Sc2Ni2CuSi5 in Ibam
functional: r2SCAN meta-GGA
bulk elastic modulus: 144 GPa

Mg2Si in Cmc21
functional: DFT (PBE)
formation energy per atom: -0.05 eV/atom
measured: Mg2Si (Fm-3m): formation enthalpy -67 kJ/mol

RbLiBeF4 in Pna21
functional: r2SCAN meta-GGA
calculated density: 2.96 g/cm^3
E_hull (compound itself excluded from the hull): -2 meV atom⁻¹
E_coh per atom: 4.71 eV/atom

KFeBr3 in Pnma
functional: r2SCAN+U
computed band gap Eg: 3.31 eV

GdCrF6 in Fm-3m
functional: r2SCAN+U
atomic volume: 17.5 Å³/atom

thiospinel CoRh2S4, kelvin: 600
functional: PBEsol+DMFT at 600 K
proportion of states on the magnetic ions at that gap's poorer edge: 12 %

Nb2CCl2 in R-3m
functional: r2SCAN+D3
atomic volume: 16.7 Å³/atom

KZnP in P63/mmc
functional: a fit to the RPA's screening (on r2SCAN's bands)
inverse screening length: 1.18 Å⁻¹

Co4As3P9 in R3
functional: r2SCAN meta-GGA
computed band gap Eg: 0.00 eV

monoclinic Pr2O3
functional: r2SCAN meta-GGA
remark: 4f levels left out
computed band gap Eg: 4.02 eV
measured: Pr2O3 (phase not stated): band gap 3.8 eV

TeClF5 in P21
functional: r2SCAN+D4
atomic volume: 17.7 Å³/atom

Pd6Ge2P in P-6
functional: r2SCAN meta-GGA
calculated density: 10.14 g/cm^3
E_hull (compound itself excluded from the hull): 16 meV atom⁻¹
E_coh per atom: 4.48 eV/atom
DOS(EF): 0.18 per eV per atom

cinnabar-type HgTe
functional: r2SCAN+D4
calculated density: 8.66 g/cm^3
E_hull (compound itself excluded from the hull): 23 meV atom⁻¹
measured: HgTe (F-43m): density 8.08 g/cm³ (single crystal, 298 K)

EuCdSi in P-6m2
functional: r2SCAN meta-GGA
bulk elastic modulus: 51 GPa

Rb2FeVO5 in P212121
functional: r2SCAN meta-GGA
formation energy per atom: -2.23 eV/atom

Zr3Ni7B2 in R-3m
functional: r2SCAN meta-GGA
atomic volume: 12.1 Å³/atom